Compound	Space group	System	experiment	Theory	Remark	Result
NbTi3O8	Immm	-	-	GFN1-xTB (tight binding)	-	calculated band gap 0.00 eV
BaPtSi3	I4mm	-1.5% uniaxial strain along [001]	-	RPBE	-	density of states within about 0.2 eV of the Fermi level 0.363 states/eV per atom; energy relative to the unstrained cell 1.614 meV/atom; uniaxial stress, positive in tension -1.656 GPa
NaInGeF6	F-43m	-	-	GGA-PBEsol	doubtful	hole mass (harmonic mean over directions) 1.458 m_e
CuGaCd	Pmmm	-	-	GGA-PBEsol	-	density of states within about 0.2 eV of the Fermi level 0.312 states/eV per atom; mean Fermi velocity 10.47 10⁵ m/s
anatase (TiO2)	-	-3% biaxial strain in the (110) plane, other dimensions held	-	GGA-PBEsol	-	mean in-plane stress, positive in tension -13.51 GPa
monoclinic HfO2	P21/c	at 3 GPa	HfO2 (monoclinic, P21/c) at ambient pressure: smallest direct gap = 5.61 eV (powder, 300 K, diffuse reflectance)	GGA-PBEsol	-	calculated smallest direct gap 4.110 eV
PbSeO3	P21/m	+1.6% biaxial strain in the (001) plane	unstrained PbSeO3 (P21/m): band gap = 3.17 eV	HSE06@PBE	-	calculated smallest direct gap 3.851 eV
Al3AsSb2	I-4m2	-	-	r²SCAN	-	formation energy -0.35 eV per atom
Mg2CdZnO4	P3m1	-	-	PBE+U	-	lowest optical phonon at the zone centre (negative if imaginary) 56.08 cm⁻¹
Ga2AlP2Sb	P3m1	-	-	PBE0	-	calculated smallest direct gap 1.080 eV
TaO2F	P4_2/mmc	-3% biaxial strain in the (001) plane	-	PET-OMat-S (machine-learned potential)	-	volume 14.5 Å³ per atom
SnSi2O6	C222	-	-	GGA-PBE	doubtful	hole mass (harmonic mean over directions) 1.946 m_e